DFT results

Formula & Symmetry & System & Method & Remark & Result & measured \\
\hline
Co₂FeLi₃O₆ & C2/m & - & r2SCAN+U & the magnetic order is undecided & net magnetization 0.08 Bohr magnetons per atom & - \\
F₇KMo₂ & Fm-3m & transition: Néel & r2SCAN+U fit to orders & - & θ_CW (fit to energies of magnetic configurations) -376 K; width of the magnon spectrum from mapping the energies of magnetic orders onto a spin model 64 meV; magnon speed from a fit to the energies of magnetic configurations 22.6 km/s & - \\
rosiaite (O₆PbSb₂) & - & - & HSE06 & - & net magnetization 0.00 Bohr magnetons per atom & - \\
BeClF & Pna21 & - & r2SCANh & - & mean atomic volume 18.2 Å3/atom & - \\
fct CoPt & - & - & PBEsol & - & mean atomic volume 12.9 Å3/atom & volume 13.34 Å³/atom (diffraction) \\
HgHfSe2 & R-3m & - & HSE06 & relaxed again to a c axis 10% longer than its try's & HSE06 bulk modulus 14 GPa; G_HSE06 10 GPa; Young's modulus calculated with HSE06 25 GPa & - \\
Ca₂S₅Y₂ & Amm2 & - & HSE06 & - & theoretical minimum direct energy gap 1.39 eV & - \\
Al₂Be₃EuO₇ & P3m1 & - & r2SCAN & - & ρ_calc 4.68 g/cm^3; formation energy with respect to competing phases 61 meV/atom; E_coh 6.21 eV/atom & - \\